{"compound": "hexagonal CrC", "space_group": "#194", "method": "PET-OMat-S (machine-learned potential)", "heat of formation [eV per atom]": 0.00}
{"compound": "orthorhombic Al2SeS", "space_group": "#65", "system": "3:3 superlattice", "method": "PET-OMAD-S (machine-learned potential)", "heat of formation [eV per atom]": -0.67}
{"compound": "orthorhombic NbTaN2", "space_group": "#25", "system": "2:2 superlattice", "method": "GGA-PBEsol", "heat of formation [eV per atom]": -1.37}
{"compound": "rhombohedral Rh3Zn3Ti2", "space_group": "#166", "system": "1:1 superlattice", "method": "r2SCAN+rVV10", "remark": "doubtful: it includes the strain energy of another functional's geometry", "heat of formation [eV per atom]": -0.45}
{"compound": "monoclinic NbBiO4", "space_group": "#13", "method": "r2SCAN meta-GGA", "heat of formation [eV per atom]": -2.34}
{"compound": "tetragonal Mg2BaSb2", "space_group": "#139", "method": "PET-OMat-S (machine-learned potential)", "heat of formation [eV per atom]": -0.72}
{"compound": "HfNbCS", "space_group": "P-6m2", "method": "vdW-DF-cx", "remark": "doubtful: it includes the strain energy of another functional's geometry", "heat of formation [eV per atom]": -1.30}
{"compound": "orthorhombic SnCdSe", "space_group": "#67", "method": "r2SCAN-L", "remark": "doubtful: it includes the strain energy of another functional's geometry", "heat of formation [eV per atom]": -0.22}
{"compound": "orthorhombic Pd2NbTa", "space_group": "#51", "system": "1:1 superlattice", "method": "PET-MAD-S 1.6 (machine-learned potential)", "heat of formation [eV per atom]": -0.36}
{"compound": "Mo2NiPt", "space_group": "P2/m", "system": "4 + 4 superlattice", "method": "r2SCAN meta-GGA", "heat of formation [eV per atom]": -0.14}
{"compound": "orthorhombic TiHfAs", "space_group": "#35", "system": "2:2 superlattice", "method": "GGA-PBEsol", "heat of formation [eV per atom]": -0.80}
{"compound": "hexagonal IrGe", "space_group": "#194", "method": "r2SCAN meta-GGA", "heat of formation [eV per atom]": -0.30, "experiment": "IrGe (Pnma): formation enthalpy = -66.2 kJ/mol (by direct synthesis calorimetry)"}
{"compound": "cubic AgYMgLi", "space_group": "#216", "system": "1:1 superlattice", "method": "HSE06 hybrid DFT", "heat of formation [eV per atom]": -0.06}
{"compound": "tetragonal GaAlZnLaGe", "space_group": "#99", "system": "1:1 superlattice", "method": "MS1", "remark": "doubtful: it includes the strain energy of another functional's geometry", "heat of formation [eV per atom]": -0.49}
{"compound": "cubic InCu4Y", "space_group": "#216", "method": "r2SCAN meta-GGA", "heat of formation [eV per atom]": -0.31}
{"compound": "orthorhombic Zr2TeSe", "space_group": "#26", "system": "1:1 superlattice", "method": "GGA-PBEsol", "heat of formation [eV per atom]": -1.12}
{"compound": "trigonal VTe2", "space_group": "#164", "method": "DFT-LDA", "remark": "doubtful", "heat of formation [eV per atom]": -0.33}
{"compound": "trigonal Ga2Pt4VZr", "space_group": "#164", "system": "2:2 superlattice", "method": "r2SCAN meta-GGA", "heat of formation [eV per atom]": -0.79}
{"compound": "rhombohedral MnAsTe2", "space_group": "#166", "system": "1:1 superlattice", "method": "TM", "heat of formation [eV per atom]": 0.11}
{"compound": "monoclinic WCrB8", "space_group": "#10", "system": "1:1 superlattice", "method": "DFT-LDA", "remark": "doubtful: it includes the strain energy of another functional's geometry", "heat of formation [eV per atom]": -0.23}
{"compound": "tetragonal Zn2Fe8TiHf", "space_group": "#115", "system": "2:2 superlattice", "method": "r2SCAN meta-GGA", "remark": "doubtful: it includes the strain energy of another functional's geometry", "heat of formation [eV per atom]": -0.03}
{"compound": "monoclinic Al2Si2SbP", "space_group": "#6", "system": "1:1 superlattice", "method": "r2SCAN meta-GGA", "heat of formation [eV per atom]": -0.20}
{"compound": "rhombohedral SnAu5", "space_group": "#155", "method": "SevenNet-0 (machine-learned potential)", "remark": "doubtful: it relaxed to a cell whose proportions differ from the given one's by over 8%", "heat of formation [eV per atom]": -0.06, "experiment": "formation enthalpy = -34.8 kJ/mol, or -0.0601 eV/atom (ζ′, hcp)"}
{"compound": "monoclinic NbAs2", "space_group": "#12", "method": "mBEEF", "remark": "doubtful: it includes the strain energy of another functional's geometry", "heat of formation [eV per atom]": -0.59}